Simulation summary

| Formula | Space group | System | Functional | Remark | Calculated band gap [eV] | experiment |
|---|---|---|---|---|---|---|
| tetragonal barium metatitanate | - | +2% biaxial strain in the (001) plane | HSE | - | 3.2 | unstrained BaTiO3 (tetragonal, P4mm): band gap = 3.3 eV |
| rhombohedral H2TaNbO6 | R3, No. 146 | - | PBE+D3(BJ) | - | 2.7 | - |
| orthorhombic BiGaAg3Ni3 | Pmm2, No. 25 | - | GGA-PBE | - | 0.0 | - |
| orthorhombic ZnCdSSe | Pmc2_1, No. 26 | +2.4% uniaxial strain along [010], other dimensions held | PBEsol+D3(BJ) | - | 0.8 | Cd0.5Zn0.5S0.5Se0.5 (wurtzite, P63mc): band gap = 2.45 eV (film, 300 K, optical transmission) |
| Ge4SSe2Te | C2/m | - | RPBE | doubtful: so small a gap may close between the k-points | 0.0 | - |
| monoclinic Mg2PdPt | C2/m, No. 12 | - | GGA-PBEsol | - | 0.0 | - |
| orthorhombic Mo3WSe8 | Pmm2, No. 25 | - | GLLB-SC | - | 1.4 | - |
| rhombohedral CdZnC2O6 | R-3, No. 148 | - | WC | - | 3.0 | - |